HSE06@PBE gives 3C-carborundum (+2.4% [110] uniaxial strain, lateral dimensions fixed) a theoretical smallest direct gap of 5.503 eV. When unstrained SiC (3C, F-43m) is measured, the smallest direct gap is 6.0 eV (298 K).
LAK gives Li2BrCl (P4/mmm) a volume of 19 Å³ per atom.
DFT-HSE06 predicts that rock-salt CaSe (Fm-3m) (+2.4% biaxial strain in the (001) plane) has a theoretical smallest direct gap of 4.071 eV. Experiment gives unstrained CaSe (NaCl type, Fm-3m) a smallest direct gap of 4.9 eV (single crystal, 2 K, direct gap at X point).
DFT-PBE predicts that B2 ScRu (Pm-3m) has a volume of 17 Å³ per atom. Experimentally, it has a volume of 16.43 Å³/atom (diffraction).
DFT-PBEsol predicts that hexagonal NbTaRuC (P-6m2) has a bulk modulus of 268 GPa.
EAM (force field) gives L1₁-ordered PtCu (at 20 gigapascals) a volume of 12 Å³ per atom.
DFT-r2SCAN gives TaWCu2 (Fm-3m) a formation energy of 0.4 eV per atom.
DFT-PBEsol gives AlB2-type zirconium boride a resistivity from phonons at 300 K (in the basal plane) of 4.496 μΩ cm, a resistivity from phonons at 300 K (along c) of 5.647 μΩ cm, an electron-phonon coupling constant λ of 0.115 and an electrons' mean free path at 300 K of 50.81 nm. As measured, it has a resistivity of 9.2 μΩ cm (hexagonal).
SCAN predicts that hexagonal LiIr (P-6m2) (remark: doubtful) has a mean Fermi velocity of 4.831 10⁵ m/s.
DFT (LDA) predicts that rhombohedral tin triphosphide (R-3m) has a volume of 20 Å³ per atom. Experimentally, SnP3 (R-3m) has a volume of 20.65 Å³/atom (diffraction).
DFT-PBEsol predicts that tetragonal ScGaAl<sub>2</sub>N<sub>4</sub> (P4mm) (remark: without LO-TO splitting) has a highest zone-center phonon frequency of 741 cm⁻¹.
DFT-PBE predicts that rhombohedral magnesium carbodiimide (R-3m) has a hole mass (harmonic mean over directions) of 1.229 m_e.
DFT-r2SCAN predicts that CsCl-type RuGa has an electron-phonon coupling constant λ of 0.508 and an electrons' mean free path at 300 K of 5.898 nm.
PET-OMat-S+D3(BJ) (machine-learned potential) gives zinc-blende AlP (F-43m) (remark: without LO-TO splitting) a highest zone-center phonon frequency of 443 cm⁻¹. Measurements on it find a zone-centre TO phonon of 54.5 meV, or 440 cm⁻¹ (zincblende).
PET-OMAD-S (machine-learned potential) predicts that diamond-cubic Ge (Fd-3m) has a bulk modulus of 63 GPa. Experiment gives it a bulk modulus of 75 GPa (diamond, single crystal, adiabatic).
DFT-PBE predicts that TiMo (Pm-3m) has a density of states within about 0.2 eV of the Fermi level of 1.776 states/eV per atom and a mean Fermi velocity of 4.092 10⁵ m/s.
rev-vdW-DF2 predicts that hexagonal boron nitride (P-6m2) (-3% isotropic strain within the (0001) plane) has a mean electron effective mass of 0.76 electron masses.
DFT-PBE predicts that tetragonal TiSi<sub>2</sub>C<sub>3</sub> (I-4m2) (+1% isotropic strain within the (001) plane) (remark: doubtful) has a mean electron effective mass of 0.31 electron masses.
DFT-r2SCAN predicts that NiAs-type scandium monotelluride has a volume of 26 Å³ per atom.
DFT (LDA) predicts that BaAuSb (P63/mmc) has a theoretical band gap of 0.0 eV.
PBEsol on HSE06 bands with spin–orbit coupling predicts that Be2C (Fm-3m) (-1.6% biaxial strain in the (001) plane) has an electron mobility at 300 K (mean over directions) of 2617 cm²/(V s), an electron mobility at 300 K (in the strained plane, on average) of 2266 cm²/(V s), an electron mobility at 300 K (normal to the strained plane) of 3319 cm²/(V s), a hole mobility at 300 K (mean over directions) of 1241 cm²/(V s), a hole mobility at 300 K (in the strained plane, on average) of 1076 cm²/(V s) and a hole mobility at 300 K (normal to the strained plane) of 1572 cm²/(V s).
GFN1-xTB (tight binding) predicts that wurtzite GaN (P63mc) (-3% uniaxial strain along [0001], other dimensions held) has an energy relative to the unstrained cell of 7.698 meV/atom and a uniaxial stress, positive in tension of -6.476 GPa.
DFT-PBEsol gives tetragonal ZrTaC<sub>2</sub> (P4/mmm) a formation energy of -0.8 eV per atom.
DFT-r2SCAN predicts that CsCl-type LaZn (Pm-3m) has a volume of 26 Å³ per atom. Experiment gives it a volume of 26.37 Å³/atom (diffraction).
DFT-PBEsol gives tetragonal Ti<sub>2</sub>ZrC<sub>3</sub> (I4/mmm) a volume of 11 Å³ per atom.
LAK predicts that MgAgAs-type LuPtSb has a volume of 24 Å³ per atom.
DFT-PBEsol gives Cr3Si-type Nb<sub>3</sub>Sb ([001] axis strained uniaxially by -3.6%) a resistivity at 300 K of 60 μΩ cm. In the lab, unstrained Nb3Sb (Pm-3n) shows a resistivity of 70 μΩ cm (single crystal, 295 K, spot-welded leads).
DFT-PBEsol predicts that GaAl3N2As2 (P-4m2) has a lowest optical phonon at the zone centre (negative if imaginary) of 69.90 cm⁻¹, a mean lattice thermal conductivity at 300 K of 16.58 W/(m K), a lattice thermal conductivity across the c axis at 300 K of 20.49 W/(m K), a lattice thermal conductivity along the c axis at 300 K of 8.757 W/(m K) and a mean lattice thermal conductivity at 300 K with a single isotope of each element of 16.64 W/(m K).
DFT-PBEsol predicts that CaAl2Si2-type BaMg<sub>2</sub>As<sub>2</sub> (P-3m1) has a theoretical band gap of 1.0 eV.
PET-OMAD-S (machine-learned potential) predicts that cubic TiRe (Pm-3m) (remark: without LO-TO splitting) has a highest zone-center phonon frequency of 278 cm⁻¹.
PET-OMat-S (machine-learned potential) predicts that cubic GaB<sub>3</sub>P<sub>4</sub> (P-43m) has a bulk modulus of 128 GPa.
DFT-PBE predicts that trigonal Ga<sub>3</sub>Ni<sub>2</sub> (P-3m1) has a theoretical band gap of 0.0 eV.